Calculated properties

| formula | space group | case | experimental value | method | remark | result |
|---|---|---|---|---|---|---|
| Nb₂AlC MAX phase(101̄0) surface | P6₃/mmc | 10.8 Å thick film | - | PBE | - | N(E) within ~0.2 eV of E_F 0.601 states/eV per atom |
| half-Heusler MnPtSb(1 1 0) surface | - | 10.9 Å thick film | - | PBEsol | - | magnetic moment 1.3 Bohr magnetons per atom |
| Al3 Ga1 N4 | Cm | - | - | PBEsol | - | atomic volume 11 Å^3/atom |
| rutile-type RuO₂ | - | chlorine at the oxygen position, 1/16 substitution | - | LDA | - | N(E) within ~0.4 eV of E_F 0.649 states/eV per atom |
| thortveitite-type Y₂Si₂O₇ | - | - | volume = 12.91 Å³/atom (100 K, diffraction) | optB88-vdW | - | atomic volume 13 Å^3/atom |
| Sc3InN4 | P-43m | - | - | PBE+D2 | doubtful: it includes the strain energy of another functional's geometry | energy of mixing ΔE_mix (reference states: ScN and InN, both in space group F4̄3m) 9.788 meV atom⁻¹ |
| Cd2 Hf1 O6 Ti1 | R3 | - | - | HSE06 | doubtful: it includes the strain energy of another functional's geometry | energy of mixing ΔE_mix (reference states: CdHfO₃ and CdTiO₃, both in space group R3c) 10.50 meV atom⁻¹ |
| In1 S2 Ta1(112̄0) surface | P6̄m2 | 8.3 Å thick film | - | PBE | - | workfunction 4.2 eV |
| Al1 Ga3 Se2 Te2 | - | atomically thin sheet | - | PBEsol | - | formation energy per atom -0.4 eV atom⁻¹ |
| Hf1 O8 Ti2 V1 | P2 | - | - | r2SCAN | - | maximum local spin moment 0.968 μ_B |
| rock-salt PbSe(0 0 1) surface | - | 9.3 Å thick film | - | r2SCAN | - | surface formation energy 0.3 J/m² |
| Al1 N2 Sc1 | R3̄m | carbon at the nitrogen position, 1/14 substitution | - | LDA | - | computed largest gap near E_F 0.465 eV; computed gap between the highest occupied and lowest unoccupied levels 0.000 eV |
| Mg1 O2 Zn1 | Pm | tin at the magnesium position (site 3 of 3), 1/6 substitution | - | revTPSS | doubtful: it includes the strain energy of another functional's geometry | ΔE_sub 3.8 eV |
| Sr2PbO4-type Cd₂SnO₄(0 1 0) surface | - | 10.0 Å thick film | - | PBEsol | - | average nearest-neighbor distance 2.101 angstrom; z_max − z_min of the slab's atomic positions 8.633 angstrom; shortest nearest-neighbor distance 2.040 angstrom |
| W2MoCrN4 | P-3m1 | - | - | PBEsol | doubtful | cell parameter a 2.822 angstrom; lattice parameter c 11.03 angstrom |
| As1 Ba1 Fe2 P1 | I4mm | - | - | PBEsol | - | atomic volume 18 Å^3/atom |